Calculated properties

Formula	Space group	Functional	Remark	Result	experiment
Sr₂TmInSe₅	Cmc2₁, No. 36	HSE06	4f levels left out	calculated smallest direct gap 2.25 eV	-
YSc₂N₃	P3̄m1, No. 164	HSE06	-	calculated smallest direct gap 1.77 eV; calculated E_g (with SOC) 0.90 eV	-
Ba₂CuO₂Cl₂	I4/mmm, No. 139	r2SCAN+rVV10	-	calculated smallest direct gap 1.15 eV	-
CdAlBiTe	R3m, No. 160	HSE06+D3	-	calculated smallest direct gap 0.88 eV; calculated E_g (with SOC) 0.32 eV; crystallographic density D_x 6.22 g/cm^3	-
Sr₂Ga₂O₅	Pbca, No. 61	r2SCAN	-	calculated smallest direct gap 3.75 eV	-
TaSbO4	Pnna	HSE06	-	calculated smallest direct gap 4.16 eV; calculated E_g (with SOC) 4.14 eV; crystallographic density D_x 7.41 g/cm^3; energy relative to competing phases -25 meV/atom	TaSbO4 (stibiotantalite, Pna21): density = 7.46 g/cm³; TaSbO4 (Pna21): band gap = 3.7 eV (powder, diffuse reflectance)
rhombohedral perovskite LaCuO₃	-	HSEsol	-	calculated smallest direct gap 2.34 eV; crystallographic density D_x 7.50 g/cm^3; energy relative to competing phases 38 meV/atom	-
BaNdInO₄	P2₁/c, No. 14	HSE06	4f levels left out	calculated smallest direct gap 4.25 eV	-
SrGa₂O(BO₃)₂	R3̄c, No. 167	HSE06	-	calculated smallest direct gap 5.75 eV; calculated E_g (with SOC) 5.74 eV; crystallographic density D_x 3.40 g/cm^3; energy relative to competing phases 14 meV/atom	-
O3-NaScO₂	-	HSE06	-	calculated smallest direct gap 6.55 eV	-
Cs₂Se₃	Cmc2₁, No. 36	HSE06	-	calculated smallest direct gap 1.73 eV; calculated E_g (with SOC) 1.63 eV	-
SrIn2O4	Pnma	r2SCAN	-	calculated smallest direct gap 2.64 eV	band gap = 3.67 eV (orthorhombic, powder, diffuse reflectance)
BaGdCl₅	C2/c, No. 15	HSE06	-	calculated smallest direct gap 5.25 eV; calculated E_g (with SOC) 5.06 eV	-
chalcopyrite CuGaTe₂	-	HSE06	-	calculated smallest direct gap 1.33 eV; calculated E_g (with SOC) 1.09 eV; crystallographic density D_x 5.83 g/cm^3; energy relative to competing phases -73 meV/atom	band gap = 1.23 eV (chalcopyrite), band gap = 1.18 eV (chalcopyrite), density = 5.99 g/cm³ (chalcopyrite)
Er₂HfS₅	Pnma, No. 62	HSE06	4f levels left out	calculated smallest direct gap 2.08 eV	-
orthorhombic GeSe	-	HSE06	-	calculated smallest direct gap 1.30 eV; calculated E_g (with SOC) 0.90 eV	smallest direct gap = 1.15 eV (single crystal, room-temperature absorption), band gap = 1.2 eV (optical)